Computed values

tetragonal ordered Hf<sub>0.5</sub>Zr<sub>0.5</sub>O<sub>2</sub> [P-4m2]
functional: DFT-PBEsol
formation energy: -3.59 eV per atom

rhombohedral La<sub>2</sub>BiFeO<sub>6</sub> [R-3]
functional: DFT-PBEsol
formation energy: -2.32 eV per atom

trigonal LiSAF [P312]
functional: r²SCAN+D3(BJ)
remark: doubtful: it includes the strain energy of another functional's geometry
formation energy: -3.86 eV per atom

trigonal YPb<sub>2</sub>Ge<sub>2</sub> [P-3m1]
functional: DFT-PBE
formation energy: -0.27 eV per atom

tetragonal ordered GeS<sub>0.5</sub>Te<sub>0.5</sub> [P4/mmm]
functional: DFT-PBEsol
formation energy: -0.08 eV per atom

orthorhombic ordered Ba<sub>0.5</sub>Ca<sub>0.5</sub>TiO<sub>3</sub> [Pmm2]
functional: BLYP
remark: doubtful: it includes the strain energy of another functional's geometry
formation energy: -3.33 eV per atom

orthorhombic platinum silicide [Pnma]
functional: DFT-PBE
remark: doubtful: it includes the strain energy of another functional's geometry
formation energy: -0.63 eV per atom
measured: formation enthalpy = -120 kJ/mol (298.15 K)

orthorhombic HfCrN<sub>2</sub> [Imm2]
functional: DFT-PBE
formation energy: -0.94 eV per atom